- Au2Ga2Sb in P-3m1, (01-13) surface: DFT-r2SCAN (remark: perhaps lowered by a distortion) surface energy per unit area 0.4 J/m2
- CYZn in Cmcm, orthorhombic: rev-vdW-DF2 E_form -0.2 eV atom⁻¹
- CuNbO3 in C2/m, monoclinic: DFT-PBEsol mean atomic volume 14 Å³/atom [measured: volume 13.54 Å³/atom (diffraction)]
- AgGaMg2Te4 in I-42m, tetragonal: DFT-HSE06 net magnetic moment μ 0.0 μ_B/atom
- MnFeAl4 in P4/mmm, (110) surface: DFT-r2SCAN adsorption energy of intact H2 (r²SCAN) -0.16 eV
- LaSbS3 in Pnma: DFT-r2SCAN E_form -1.4 eV atom⁻¹
- GaPt2 (100) surface in Pmma, orthorhombic: DFT-r2SCAN surface energy per unit area 1.5 J/m2
- rock-salt ClRb in Fm-3m, cubic: r2SCAN+rVV10 net magnetic moment μ 0.0 μ_B/atom
- NiSi35C36 in P3m1: DFT-r2SCAN E_form -0.2 eV atom⁻¹
- GaLa3O6 in Cmc21, orthorhombic, gap: HSE06: the Bethe-Salpeter equation (on r2SCAN's bands) lowest singlet exciton binding energy from the Bethe–Salpeter equation 0.691 eV, energy offset ΔE of the lowest optically bright exciton from the lowest singlet state 103 meV, splitting between the lowest singlet and the first non-dark singlet 90 meV, total oscillator strength of the first bright excitonic transition 0.32 per nm³, oscillator strength of the first bright exciton along its strongest polarization direction 1.0 per nm³, exciton singlet–triplet splitting 116.7 meV
- antiperovskite Co3CuN: DFT-r2SCAN E_form 0.0 eV atom⁻¹
- BiCaClO2 in P21/m, monoclinic, gap: G0W0, wavelength: 589, thickness: 500: r2SCAN with spin-orbit coupling, by independent particles and with the shift to G0W0's gap, at long wavelengths static refractive index (independent-particle approximation with spin-orbit coupling) 1.92, static birefringence Δn (IPA, with SOC) 0.109